DFT results

With DFT-LDA, we obtain for Sb(Te) (site 3 of 4) in Cd5ZnTe6 in R3 (1 in 12) (remark: doubtful) a net spin moment of the cell of 0.001 μB and a largest spin moment on one atom of 0.000 μB.
With PET-OMat-S (machine-learned potential), we obtain for Pt(Pd) in PdTl2 in I4/mcm (1 in 8) a substitution energy of 0.2 eV.
With PET-OMat-S+D3(BJ) (machine-learned potential), we obtain for ordered Mg0.4Cd0.6Se0.4Te0.6 in I-4m2 a lowest optical phonon at the zone centre (negative if imaginary) of 29.61 cm⁻¹.
With DFT (PBEsol), we obtain for ordered K2PdTe0.5Se1.5 in Cm a mean electron mass of 0.57 electron masses.
Calculations on a neutral Bi interstitial in Bi5S8 in F-43m (26-atom cell) with HSE12 yield a density of states within about 0.4 eV of the Fermi level of 0.075 states/eV per atom.
Calculations on scheelite-type hafnium germanate with hybrid DFT (HSE06) yield a calculated widest gap near the Fermi level of 6.231 eV and a calculated gap between filled and empty levels of 6.231 eV.
Calculations on a sheet of WMo2S4Te2 in Cm (2 layers) with r²SCAN+D3(BJ) yield a hole mass (harmonic mean over directions) of 1.721 m_e.
With hybrid DFT (HSE06), we obtain for Ca(In) (10-fold site) in tetragonal indium monotelluride (1 in 16) (remark: doubtful) a calculated widest gap near the Fermi level of 0.394 eV and a calculated gap between filled and empty levels of 0.000 eV. In experiments on undoped InTe (I4/mcm), the band gap is 0.22 eV (polycrystal, optical absorption).